G₀W₀@HSE06 gives wurtz-stannite AgCd2GaS4 (on the r2SCAN structure) a calculated bandgap energy of 2.68 eV. Measurements on AgCd2GaS4 (Pmn21) find a band gap of 2.28 eV (single crystal, 297 K, optical absorption edge).

r²SCAN with independent particles and HSE06's gap, where absorption reaches 1 per μm predicts that silver tantalate (AgTaO3) [No. 161] (on the r2SCAN structure) (remark: by direct transitions alone, 0.11 eV above the indirect gap) has a calculated E_g^opt of 3.55 eV.

PBEsol gives Na2Ta4O11 [No. 167] an E_form of -2.80 eV atom⁻¹.

PBEsol gives rock-salt AgBr [Fm-3m] (on the r2SCAN structure) (remark: on the structure from r²SCAN, of the electrons alone, at long wavelengths) an optical refractive index of 2.51 and a birefringence magnitude of 0.000. In experiments on it, the refractive index is 2.252 (cubic, 293 K).

RPBE predicts that rock-salt ThC [Fm-3m] has a volume per atom of 19.4 Å³/atom.

LAK gives beryllium hexaaluminate (BeAl6O10) [No. 14] a volume per atom of 8.7 Å³/atom.

r2SCAN gives Zn3In2S6 [P3m1] an E_coh of 3.24 eV atom⁻¹.

r²SCAN0 predicts that stannite CZTSe has a calculated minimum vertical gap between the valence and conduction bands of 1.60 eV. In the lab, Cu2ZnSnSe4 (tetragonal (kesterite or stannite), I-4) shows a band gap of 0.93 eV (300 K, spectroscopic ellipsometry).